Simulation summary

According to DFT-PBE, hcp iridium (#194) has an average volume per atom of 14.6 Å^3/atom. Experiment gives Ir (Fm-3m) a volume of 14.15 Å³/atom (diffraction).
At the HSE03 level, a neutral As-on-P antisite defect (site 1 of 3) in a sheet of Si2AsP (36-atom cell) (remark: doubtful) shows a calculated maximum gap around the Fermi energy of 2.304 eV and a calculated energy gap between occupied and unoccupied states of 2.304 eV.